With r²SCAN, we obtain for Al₂GaInSb₂As₂ (Cm) (+3.6% uniaxial strain along [010]) (remark: without LO-TO splitting) a highest Γ-point phonon frequency of 335 1/cm.
Calculations on Ga₄PAsSb₂ (R3m) (at 6 GPa) with r²SCAN yield a min. optical phonon freq. at Γ (imag. as negative) of 38.90 1/cm.
Calculations on cubic Laves phase Co₂Zr (-0.8% uniaxial strain along [001]) with MS2 yield a volume of 13 Å³ per atom. Experiment gives unstrained Co2Zr (Fd-3m) a volume of 13.89 Å³/atom (diffraction).
Calculations on the titanium niobium nitride TiNbN (P4/nmm) with GGA-PBEsol yield a volume of 12 Å³ per atom.
With HSE12s, we obtain for the vanadium carbide VC₂ (P6/mmm) (on the lattice of VB2) (remark: doubtful; without LO-TO splitting) a highest Γ-point phonon frequency of 553 1/cm.
With GGA-PBEsol, we obtain for TiRh₂Zn intermetallic (P4/mmm) (remark: doubtful) an ωp ∥ c of 1.102 eV and a ρ0λ along c of 122.5 10⁻¹⁶ Ω m².
Calculations on Ba₃Y intermetallic (P4/mmm) with HSE06 yield a DOS within ~0.2 eV of EF of 1.174 states/eV per atom.
Calculations on the iridium boride IrB (P6₃/mmc) with HSEsol yield a min. optical phonon freq. at Γ (imag. as negative) of 166.8 1/cm.
With rSCAN, we obtain for LiAg₃ intermetallic (Pm3̄m) (on the lattice of PtAg3) (remark: doubtful) a DOS within ~0.2 eV of EF of 0.325 states/eV per atom and an average Fermi velocity of 10.08 10⁵ m/s.
With r²SCAN, we obtain for TiAgCu2 (Fm-3m) a DOS within ~0.2 eV of EF of 0.730 states/eV per atom, an average Fermi velocity of 3.565 10⁵ m/s, an isotropically averaged Drude plasma energy of 4.321 eV and a direction-averaged resistivity scaling figure of merit (ρ0λ) of 10.70 10⁻¹⁶ Ω m².
With PET-OMat-S (machine-learned potential), we obtain for KHBr₂ (R3̄m) (-2.4% uniaxial strain along [1-100]) a volume of 38 Å³ per atom.
Calculations on the silver calcium gallium selenide AgCa₂GaSe₄ (I4̄2m) with GW (G0W0 from HSE06) yield a theoretical lowest direct bandgap of 3.166 eV.